palmierite-type strontium orthovanadate by MACE-MPA-0 (machine-learned potential) → average volume per atom 14.7 A^3/atom [lab value: volume 14.10 Å³/atom (diffraction)]
trigonal BaSr₂Zr₃O₉ (P3̄m1) by r²SCAN → average volume per atom 14.5 A^3/atom
trigonal Al₄ZrC₄ (P3̄m1) by PBE → average volume per atom 11.9 A^3/atom
ReTaAs3 (Cm), +1% biaxial strain in the (100) plane by PBEsol → average volume per atom 17.6 A^3/atom